crystal, space group, case, functional, remark, result, experiment
triclinic HgHBr, P1, -, PET-OMAD-S+D3(BJ) (machine-learned potential), without LO-TO splitting, ω_max(Γ) 4054 cm⁻¹, -
hexagonal WVRh6, P-6m2, -, HSE06, -, calculated electronic band gap 0.00 eV, -
NaO3, P21, -, r²SCAN, -, electronic density of states near the Fermi level (within about 0.2 eV) 1.145 states/eV per atom, -
zincblende aluminum phosphide, F-43m, shear strain of +4.5% between the [110] and [001] directions, HSE06, -, calculated electronic band gap 2.06 eV, "unstrained AlP (F-43m): band gap 2.52 eV (0 K, indirect)"
hexagonal Li5Pd, P-62m, -, PBEsol, -, electronic density of states near the Fermi level (within about 0.2 eV) 0.338 states/eV per atom, -
hexagonal La3CuAl3Si2, P-62m, -, PBEsol, -, E_form -0.57 eV per atom, -
tetragonal HfZn3, P4/mmm, -, vdW-DF3-opt2, -, electronic density of states near the Fermi level (within about 0.2 eV) 0.428 states/eV per atom, -
cubic Ti3Ag, Pm-3n, (001) plane strained biaxially by -3%, PBEsol, -, mean atomic volume 15.6 A^3/atom, unstrained Ti3Ag (P4/mmm): volume 17.31 Å³/atom (diffraction)
orthorhombic Ca3Pd2, Immm, -, MS0, -, mean atomic volume 26.1 A^3/atom, -
CaLaZr2O6, R32, on the lattice of CaLaTi2O6, HSE12s+SOC, -, electronic density of states near the Fermi level (within about 0.2 eV) 0.281 states/eV per atom, -
hexagonal TiAg3, P63/mmc, (0001) plane strained biaxially by -2%, EAM (force field), -, lowest optical-branch frequency at the BZ center (negative for an imaginary mode) 72.22 cm⁻¹, -
rhombohedral La3Zn3SiGe2, R32, -, PET-OMAD-S (machine-learned potential), -, mean atomic volume 22.1 A^3/atom, -
monoclinic SrSe2, C2/c, -, DD-r2SCANH+SOC, -, calculated electronic band gap 1.66 eV, -
Se2S, C2, +1% biaxial strain in the (010) plane, MGGAC, -, calculated minimum vertical band gap 2.572 eV, -
tetragonal La2MgZnN, P4/mmm, -, PBEsol, -, mean atomic volume 21.9 A^3/atom, -
tetragonal ordered KI0.25Cl0.25Br0.5, I-4, -, PBEsol, -, elastic constant C11 11.02 GPa; elastic constant C12 9.83 GPa; elastic constant C13 9.53 GPa; elastic constant C33 8.75 GPa; elastic constant C44 1.97 GPa, -